Calculated properties

formula  symmetry  case  theory  remark  result  experiment
HfTi2CN2  Imm2  at the lattice parameters of Ti2NbCN2  DFT-HSE06  -  N(E) within ~0.2 eV of E_F 0.268 states/eV per atom  -
SnMg7  Fm-3m  -  r2SCAN+D3(BJ)+SOC  -  mean atomic volume 22.0 Å³/atom  -
zinc(II) selenide  P3m1  +2% biaxial strain parallel to (0001)  DFT-PBEsol  doubtful  low-frequency dielectric constant 10.6  unstrained ZnSe (F-43m): static permittivity = 9.2 (300 K)
emplectite BiCuS2  -  under 3 GPa pressure  DFT-r2SCAN  -  min. optical phonon freq. at Γ (imag. as negative) 24.89 1/cm; Tr(κ_L)/3 at 300 K 3.387 W/(m·K); direction-averaged lattice contribution to the thermal conductivity at 300 K with every element isotopically pure 3.394 W/(m·K)  BiCuS2 (Pnma) at ambient pressure: thermal conductivity = 0.5 W/(m K) (300 K)
ordered AuAlS0.5Se1.5  C2  -  DFT-r2SCAN  -  min. optical phonon freq. at Γ (imag. as negative) 41.77 1/cm; average ε_∞ 6.710; directionally averaged long-wavelength refractive index 2.590  -
ordered AlP0.5Sb0.5  R3m  +1.5% uniaxial deformation along [0001]  optB88-vdW  -  elastic strain energy 2.027 meV atom⁻¹; longitudinal stress in uniaxial tension (+) or compression (−) 1.732 GPa  -
AgAlO2  P63/mmc  +3% uniaxial strain along [0001], other dimensions held  DFT-r2SCAN  -  theoretical smallest direct gap 2.427 eV  -
ZrSe2Br2  C2/m  -  r2SCAN+rVV10  doubtful: it includes the strain energy of another functional's geometry  E_f -1.42 eV/atom  -
B11 AgTi  P4/nmm  strained +1.2% in shear between [100] and [001]  DFT-PBEsol  without LO-TO splitting  top zone-centre optical mode 302 1/cm  -
CrLu2O6  I-42m  strained +4.5% in shear between [110] and [001]  DFT-PBEsol  -  elastic strain energy 1.991 meV atom⁻¹; shear stress σ_s 1.107 GPa  -
Cs2PoI6  I4/m  -  DFT-PBEsol  -  theoretical band gap 1.39 eV  -
InKCs2Br2Cl2  P2/m  -  DFT-r2SCAN  doubtful  hole effective mass (harmonic mean over directions) 1.398 m₀  -
sodium bisulfide  I4/m  +2.4% biaxial strain parallel to (001)  DFT-PBEsol  -  theoretical band gap 2.76 eV  -
NiMn2Co  P4/mmm  -  DFT (LDA)  not the ground state; doubtful  min. optical phonon freq. at Γ (imag. as negative) 79.02 1/cm  -
GaIn2Cd3P3Se3  Cm  under 2 GPa pressure  DFT-r2SCAN  -  min. optical phonon freq. at Γ (imag. as negative) 42.11 1/cm  -
Ti2ZrO  Cmmm  -  MACE-MPA-0 (machine-learned potential)  without LO-TO splitting  top zone-centre optical mode 377 1/cm  -
MoZnN2  P63mc  +3% biaxial strain parallel to (10-10)  DFT-HSE06  -  mean atomic volume 10.8 Å³/atom  -
HfNbSi2As2  P4mm  -  DFT-r2SCAN  -  N(E) within ~0.2 eV of E_F 0.250 states/eV per atom; Drude plasma energy ħω_p averaged over directions 3.701 eV; intraband plasma frequency ω_p (E ∥ ab) 4.288 eV; Drude plasma energy ħω_p along the c axis 2.079 eV; (ρλ)_avg over directions 21.76 10⁻¹⁶ Ω m²; ρ_0λ within the basal plane 16.43 10⁻¹⁶ Ω m²  -
AgIrBa2N  P4/mmm  -  LAK  -  N(E) within ~0.4 eV of E_F 0.376 states/eV per atom  -
SnZrHf2Se6S2  C2  -  rVV10  -  E_f -1.09 eV/atom  -
InAu2Pd  Fm-3m  -  DFT-HSE06  without LO-TO splitting  top zone-centre optical mode 145 1/cm  -
ordered In0.6Ga0.4P  Imm2  -  DFT-PBEsol  -  polycrystalline longitudinal sound velocity 5.216 km/s; v_t (polycrystal) 2.909 km/s; Debye temperature (elastic) 338.4 K  -
GeIn2S2Te2  R3m  -  DFT-HSE06  doubtful: it includes the strain energy of another functional's geometry  E_f -0.32 eV/atom  -
YNi2GeP  I4mm  -  vdW-DF3-opt1  -  N(E) within ~0.2 eV of E_F 0.444 states/eV per atom  -